Simulation summary

Calculations on Te₂O₃F₂ in P1̄ (uniaxial strain ∥ [100]: +3.6%) with r2SCANh yield a calculated Eg (direct) of 4.702 eV and a median optical transition energy of 8.244 eV.
With DD-r2SCANH, we obtain for XeF₄ in I4/m (sheared by +1.5% between the [001] and [110] axes) a calculated Eg (direct) of 8.015 eV.
With rev-vdW-DF2, we obtain for ScSeF in Pmmn a calculated Eg (direct) of 1.446 eV.
Calculations on C2H2N6O4 in P21/c (at 3 GPa) with HSE06+D3(BJ) yield a calculated Eg (direct) of 4.762 eV.
With HSE03, we obtain for ScHI₂ in R3m (sheared by +1.5% between the [11̄00] and [0001] axes) a calculated Eg (direct) of 3.127 eV and a mh* (harmonic average over directions) of 0.895 mₑ.
Calculations on InAt in Fm3̄m with DD-r2SCANH yield a calculated Eg (direct) of 1.411 eV.
Calculations on AlScMgTe₄ in I4̄ with GGA-PBEsol yield a calculated Eg (direct) of 1.750 eV.
Calculations on BeSe2 in Pnnm with HSE06 yield a calculated Eg (direct) of 1.336 eV.
Calculations on Mn₆Te₅S in R3 (uniaxial strain ∥ [112̄0]: +1.6%) with HSE06 yield a calculated Eg (direct) of 1.671 eV, a largest single-site spin moment (m_max) of 4.557 μB, an E_strain of 1.263 meV per atom and an axial stress under uniaxial loading (tensile positive) of 1.050 GPa.
Calculations on C14H10Br2 in P21/c with HSE06+D3 yield a calculated Eg (direct) of 4.598 eV and a mh* (harmonic average over directions) of 4.902 mₑ.
Calculations on beta-TeO2 in Pbca (-0.8% uniaxial strain along [001]) with DD-r2SCANH yield a calculated Eg (direct) of 4.077 eV. Experimentally, unstrained TeO2 (Pbca) has an optical gap of 3.7 eV (optical absorption).
With TM, we obtain for SnNaAs in R3̄m (remark: doubtful: the gap is so narrow that the bands may be crossed or inverted) a calculated Eg (direct) of 0.413 eV. In the lab, SnNaAs (P63mc) shows a smallest direct gap of 0.76 eV (powder, diffuse reflectance).
Calculations on AlSCl in R3m (uniaxial strain ∥ [112̄0]: -0.8%) with DD-r2SCANH yield a calculated Eg (direct) of 6.487 eV and a median optical transition energy of 10.68 eV.
Calculations on C₈H₂₆Al₂N₄ in P1̄ with r2SCAN+D3(BJ) (remark: doubtful: the cell isn't fully relaxed) yield a calculated Eg (direct) of 4.232 eV.
Calculations on Li₂GeTe₃ in Imm2 with HSE06 yield a calculated Eg (direct) of 0.731 eV.
With HSE06, we obtain for Zn₆SSe₂Te₃ in Pmm2 a calculated Eg (direct) of 2.007 eV.
With evGW0@r2SCAN, we obtain for CF₄ phase II ((001) plane strained biaxially by +0.5%) a calculated Eg (direct) of 15.24 eV.
Calculations on GeCl₄ in I4̄2m (under 6 GPa) with HSE06+D3 yield a calculated Eg (direct) of 5.432 eV.
With r²SCAN, we obtain for Al₃Ga₄PAs₆ in R3m a calculated Eg (direct) of 1.382 eV.
Calculations on CuRbGeF₆ in P312 with PBE0 yield a calculated Eg (direct) of 3.855 eV.
With HSE06, we obtain for CsKNH5 in Cm a calculated Eg (direct) of 4.395 eV.
Calculations on AuAgLi₂As₄ in P1 with HSE06 yield a calculated Eg (direct) of 0.806 eV.
Calculations on Cd2Mg4S5Se in P3m1 (+3% shear strain between [11-20] and [0001]) with MS0 yield a calculated Eg (direct) of 1.846 eV.
Calculations on Al₂Ga₄PSb₅ in R3 (under biaxial strain of -4.5% in the (101̄0) plane, other dimensions fixed) with HSE06 yield a calculated Eg (direct) of 0.678 eV, an E_strain of 56.00 meV per atom and a mean in-plane normal stress in the tension-positive convention of -7.739 GPa.
Calculations on MgK₂C₂O₆ in R3̄m with HSE06@PBE yield a calculated Eg (direct) of 6.238 eV.
With HSE06, we obtain for wolframite-type TaGaO₄ in P2/c ((010) plane strained biaxially by +2%) a calculated Eg (direct) of 5.236 eV, an E_strain of 10.07 meV per atom and a mean in-plane normal stress in the tension-positive convention of 7.509 GPa.
With mBJ, we obtain for Sc₃LaO₆ in Imm2 (under biaxial strain of +1% in the (010) plane, other dimensions fixed) a calculated Eg (direct) of 4.270 eV.
Calculations on As₄S₅ in P2₁/m with GW (G0W0 from r2SCAN) yield a calculated Eg (direct) of 3.436 eV.
With HSE06, we obtain for ordered In₀.₈₇₅Ga₀.₁₂₅P₀.₂₅As₀.₇₅ in Pmm2 ((001) plane strained biaxially by +2%) a calculated Eg (direct) of 0.446 eV.
With HSE12s, we obtain for W2TiMoS8 in P3m1 (remark: doubtful: the gap is so narrow that the bands may be crossed or inverted) a calculated Eg (direct) of 1.629 eV.
With evGW@r2SCAN, we obtain for AlAgMg₂Te₄ in I4̄2m a calculated Eg (direct) of 3.297 eV.
Calculations on NaCu2VSe4 in P-42m with SCAN yield a calculated Eg (direct) of 1.099 eV.